First-principles data

formula  space group  case  functional  remark  cell volume per atom [Å^3/atom]  expt.
Bi<sub>2</sub>SnSr<sub>2</sub>  Immm  -  PET-OMAD-S (machine-learned potential)  -  33.6  -
GeSi<sub>5</sub>  P2/c  -  MACE-MPA-0 (machine-learned potential)  -  20.9  -
Pd<sub>2</sub>Yb  Fd-3m  -  r2SCAN-L  -  18.4  -
Pd5AuBi4  Immm  at 6 GPa  r2SCAN meta-GGA  -  20.2  -
Ni<sub>2</sub>KTe<sub>2</sub>  I4/mmm  -  vdW-DF-cx  -  23.1  -
InLu<sub>3</sub>C  Pm-3m  -  DFT-LDA  -  20.2  -
Ni<sub>3</sub>PtGe<sub>4</sub>  Pm  under uniaxial strain of +3% in the [010] direction  r2SCAN meta-GGA  -  14.2  -
RuLaBa<sub>2</sub>O<sub>6</sub>  R-3  under uniaxial strain of -0.8% in the [1-100] direction  r2SCAN meta-GGA  -  15.7  unstrained RuLaBa2O6 (P-1): volume 15.59 Å³/atom (diffraction)
CsRbNaAs  P63mc  at 4 GPa  HSE06 hybrid DFT  -  31.8  -
HgCd<sub>2</sub>S<sub>2</sub>Te  I-4m2  -  PET-OMat-S (machine-learned potential)  -  29.6  -
Ca3Mg  Cmcm  -  DFT (PBEsol)  -  36.3  -
AgCsS<sub>3</sub>  C2/c  -1% equibiaxial strain in (001)  PET-OMat-S (machine-learned potential)  -  30.5  -
CdZnCsBO<sub>3</sub>Cl<sub>2</sub>  R3  at p = 0.5 GPa  PET-MAD-S 1.6 (machine-learned potential)  -  24.4  -
Mg2CdZn2Se5  I-4m2  +2.4% uniaxial strain along [100]  DFT (PBEsol)  -  25.2  -
C<sub>8</sub>H<sub>4</sub>N<sub>2</sub>Se<sub>2</sub>  P2<sub>1</sub>/c  at p = 1.5 GPa  r2SCAN+D3(BJ)-ATM  -  11.3  -
Mo<sub>3</sub>TiSe<sub>7</sub>Te  P3m1  -  GFN1-xTB (tight binding)  doubtful: it relaxed to a cell whose proportions differ from the given one's by over 8%  19.9  -
TaRuCu3Pt  R3m  -  PET-MAD-S 1.6 (machine-learned potential)  -  13.4  -
HfSr<sub>2</sub>H<sub>8</sub>  C2/m  -  r2SCAN meta-GGA  -  12.7  -
GaAl<sub>3</sub>Ru<sub>4</sub>Ti<sub>4</sub>Nb<sub>4</sub>  P-43m  -  DFT (PBEsol)  -  15.2  -
AlNiIrCu  Pmmm  -  HSE06 hybrid DFT  -  12.4  -
Cs<sub>2</sub>SbF<sub>6</sub>  Fm-3m  -  SevenNet-0 (machine-learned potential)  -  23.3  -
Ga5NPAs3  P1  Cm order with 37% unlike pairs  PET-OMat-S (machine-learned potential)  -  20.3  -
Ga<sub>4</sub>InN<sub>3</sub>Sb<sub>2</sub>  Imm2  -  MACE-MPA-0 (machine-learned potential)  -  19.8  -
Ga<sub>2</sub>NiCoZr<sub>8</sub>  P422  -  DFT (PBEsol)  -  18.8  -
theta-TaN  P-6m2  -  MACE-MPA-0 (machine-learned potential)  -  10.9  volume 10.78 Å³/atom (diffraction)
LiNbFeSn  F-43m  +0.5% biaxial strain in the (001) plane  PET-OMat-S (machine-learned potential)  -  14.7  -
1T-HfSe<sub>2</sub>  -  under uniaxial strain of +1.5% in the [1-100] direction  r2SCAN+rVV10  -  25.4  -
IrPtNi4Si6  Pmm2  -  DFT (PBEsol)  -  12.3  -
PtP  R-3m  -3% biaxial strain in the (0001) plane  r2SCAN meta-GGA  -  17.4  -
AuScSr<sub>2</sub>S<sub>6</sub>  Fm-3m  -  DFT (PBEsol)  -  22.6  -
YSc2AlN4  C2/m  -1% biaxial strain in the (010) plane  r2SCAN meta-GGA  -  11.4  -
BaV2SnO6  P4/mmm  -  DFT (PBEsol)  doubtful  11.5  -